Computed values

DFT-r2SCAN gives KNaNb2O6 (R3m) a density of 4.486 g/cm³, a mean distance to the nearest neighbour of 2.040 Å, a lattice constant a of 5.634 Å, a lattice constant c of 13.89 Å, a mean distance from K to its 12 nearest neighbours of 2.826 Å and a mean distance from Na to its 12 nearest neighbours of 2.836 Å. In the lab, Na0.5K0.5NbO3 (alloy, Amm2) shows a density of 4.46 g/cm³ (ceramic, hot pressed, 98.9% dense).

DFT (LDA) predicts that BaMn2Sb2 (I4/mmm) (+2% uniaxial strain along [100]) (remark: not the ground state) has a density of states within about 0.2 eV of the Fermi level of 1.054 states/eV per atom, a spin polarisation near the Fermi level of -33.38 % and a largest spin moment on one atom of 3.161 μB. In the lab, unstrained BaMn2Sb2 (tetragonal ThCr2Si2-type, I4/mmm) shows an ordered moment of 3.83 μB (single crystal, for Mn, 6 K, single-crystal neutron diffraction).

r2SCAN+rVV10 predicts that Cr2AlB (P63/mmc) has a volume of 11 Å³/atom.

DFT-PBEsol gives Al6AsP2Sb3 (C2/m, monoclinic) a bulk modulus of 81 GPa.

HISS gives Mg3VO4 (P2/c) a magnetic moment of 0.0 μB/atom.

DFT-HSE06 gives Na3H2At (I4/mmm, tetragonal) (+2% biaxial strain in the (001) plane) a theoretical band gap of 4.1 eV.

PET-OMAD-S+D3(BJ) (machine-learned potential) predicts that W4Se3STe4 (Cm, monoclinic) has a shear modulus (Hill average) of 43.27 GPa, a Young's modulus (Hill average) of 106.7 GPa, a highest zone-centre vibration of the computed cell of 368.8 cm⁻¹, an energy of mixing from WSeTe and WSTe in the Pm structure of 2.496 meV/atom and a Poisson's ratio (Hill average) of 0.233.

PET-OMAD-S (machine-learned potential) gives AgTi2ZrN (P4/mmm, tetragonal) (+2% uniaxial strain along [110], other dimensions held) (remark: without LO-TO splitting) a highest zone-center phonon of 607 cm-1.